First-principles data

crystal, symmetry, system, experiment, theory, remark, result
Na2Sc2As2O, I4/mmm, -, -, r²SCAN+rVV10, -, computed band-gap energy 0.00 eV
monoclinic iron(III) niobate, P2/c, +1% (001) biaxial strain, "unstrained FeNbO4 (monoclinic, P2/c): optical gap = 2.04 eV (powder, diffuse reflectance)", GGA-PBEsol, -, computed band-gap energy 0.23 eV
WPt7, I4/mmm, -, -, GFN1-xTB (tight binding), -, lowest Γ-point phonon frequency excluding acoustic modes (imaginary reported as negative) -61.00 1/cm
LuB2C2, P4/mbm, -, -, GGA-PBEsol, -, formation energy -0.44 eV atom⁻¹
BiAsSb2S3Te3, Pm, -, -, MN12-SX, doubtful, energy at which optical absorption first reaches 10 per micrometre 1.349 eV
Pt5AuP, P4/mmm, -, -, PET-OMat-S (machine-learned potential), -, atomic volume 15.9 A^3/atom
InGa2Te4, Pm, -, -, r²SCAN+D3(BJ), -, DOS within ~0.4 eV of EF 0.173 states/eV per atom
triiron silicide, Fm-3m, -, saturation moment per atom = 1.2 μB (saturation magnetization), HSEsol, -, magnetic moment 2.00 μB per atom
lithium uranate, Cmmm, -, -, r²SCAN, doubtful, lattice parameter a 6.118 Å
BaPrAlO4, Fmm2, -, -, GGA-PBEsol, -, magnetic moment 0.29 μB per atom
Li3GaN2, Ia-3, "-3% biaxial strain in the (110) plane, other dimensions held", -, GGA-PBEsol, -, static relative permittivity 10.4
zeta-V4C3, -, -, -, r²SCAN, -, compression modulus 272 GPa
HfPd9Ga2, P4/mmm, -, -, SCAN, doubtful: it includes the strain energy of another functional's geometry, formation energy -0.63 eV atom⁻¹
C7H6IN3O4S2, P1, -, -, r²SCAN+D3(BJ)-ATM, -, formation energy -0.33 eV atom⁻¹
Ti4CoCu3, I4mm, -0.8% (001) biaxial strain, -, r²SCAN, -, lattice parameter a 4.276 Å; c-axis lattice parameter 12.05 Å; ρ 6.647 g/cm3; average nearest-neighbour interatomic distance 2.515 Å; shortest bond length from Co to its first coordination sphere 2.489 Å; maximum distance from Co to its first-shell neighbors 3.053 Å
BaPbTaNbO6, F-43m, -, -, HSE, -, computed band-gap energy 0.00 eV
Sc2LiAgS4, Ima2, at the lattice parameters of Sc2LiAgSe4, -, r²SCAN, -, orientationally averaged effective hole mass (harmonic average) 0.805 m_e
RuAg3Co2, P3m1, at the lattice parameters of RuNi3Co2, -, r²SCAN, -, optical reflectivity at a wavelength of 589 nm 73.44 %; real part of the complex refractive index at 589 nm 2.446; k at 589 nm 4.996; real part of the complex refractive index at 193 nm 1.057; k at 193 nm 1.764
Sc4Mn2Fe2Si3Ge, Pm, +3% (010) biaxial strain, -, r²SCAN, -, magnetic moment 0.97 μB per atom
VFe2S4, Cm, -, -, r²SCAN, "doubtful: the cells may be in different spin or electronic states, so their differences needn't come from the stated change", lattice parameter a 11.74 Å; length of lattice vector b 3.240 Å; c-axis lattice parameter 5.645 Å; ρ 4.974 g/cm3; average nearest-neighbour interatomic distance 2.243 Å; β (conventional cell) 115.3 deg
Zn4Hg3Se3Te4, R3m, -, -, PET-OMAD-S (machine-learned potential), -, polycrystalline shear modulus in the Voigt-Reuss-Hill approximation 16.96 GPa; Hill-averaged Young's modulus 45.48 GPa; single-crystal elastic constant C11 69.36 GPa; single-crystal elastic constant C12 32.88 GPa; single-crystal elastic constant C13 34.10 GPa; single-crystal elastic constant C33 91.83 GPa
MgPb3SnSe5, R3m, -, -, GGA-PBEsol, -, formation energy -0.64 eV atom⁻¹
Ca4Ni4Cd, C2/m, -, -, r²SCAN, -, formation energy -0.13 eV atom⁻¹
NaCdF3, Pm-3m, -, -, r²SCAN+rVV10, -, me* 0.49 m_e